* A-type O₃Sc₂: DFT-HSE06 calculated lowest direct band-gap energy E_dir 5.704 eV [measured: O3Sc2 (bixbyite, Ia-3): band gap = 6.3 eV]
* SSe₂TeZn₄ [I4̄2m, No. 121]: DFT (LDA) direction-averaged hole mass mh (harmonic mean) 0.255 m_e, shear modulus (VRH average) 31.14 GPa, isotropic Young's modulus in the Voigt–Reuss–Hill (VRH) scheme 81.38 GPa, ω_max(Γ) of the simulation cell 309.8 cm-1, Poisson's ratio νH in the Hill approximation 0.307, longitudinal sound velocity vl (polycrystalline) 4.519 km/s
* (110) Al₂ScV surface [Pmmm, No. 47], d_slab = 6.9 Å: DFT-PBEsol D(E) averaged from about 0.2 eV below to about 0.2 eV above EF 1.300 states/eV per atom
* (110) thortveitite-type As₂Cd₂O₇ surface, d_slab = 5.6 Å: DFT-PBEsol calculated lowest direct band-gap energy E_dir 1.980 eV
* Ta2W2Mo [Cm], (010) surface, 6.7 Å film: WC (remark: doubtful) D(E) averaged from about 0.2 eV below to about 0.2 eV above EF 0.907 states/eV per atom
* (010) Al₂AsGa₃P₄ surface [Cm, No. 8], d_slab = 3.9 Å: DFT-r2SCAN E_vac − E_CBM 3.70 eV
* CrO₄Re [P4̄3m, No. 215], substitutional Bi on the Cr site, 1 out of 8: DFT-r2SCAN maximum local spin moment 3.314 Bohr magnetons
* CaF₃Rb [Pm3̄m, No. 221]: PET-MAD-S 1.6+D3(BJ) (machine-learned potential) volume per atom 17.4 Å^3/atom [measured: volume = 17.56 Å³/atom (diffraction)]
* Li2Mg4CoAu [R-3m]: WC D(E) averaged from about 0.2 eV below to about 0.2 eV above EF 0.527 states/eV per atom
* Al₅Mo₃ [Pmmm, No. 47]: DFT-PBEsol D(E) averaged from about 0.4 eV below to about 0.4 eV above EF 0.639 states/eV per atom
* GaP, (11-20) film, about 8 Å thick, with As for the outermost P: PBE+D3 E_vac − E_CBM 3.57 eV
* HfTiS4 [Pc]: DFT-PBE smallest interatomic separation 2.347 Å
* (110) ReTe₂ surface [Pa3̄, No. 205], d_slab = 9.2 Å: DFT-PBE work function Φ 4.57 eV
* (112̄0) ordered GaP₀.₆As₀.₄ surface [R3m, No. 160], d_slab = 7.8 Å: DFT-PBEsol E_vac − E_VBM 5.18 eV
* InSn [Pm-3m]: DFT-PBE volume per atom 27.4 Å^3/atom
* C₂GeSi₂Sn [P3m1, No. 156]: DFT-PBE bulk modulus B0 107 GPa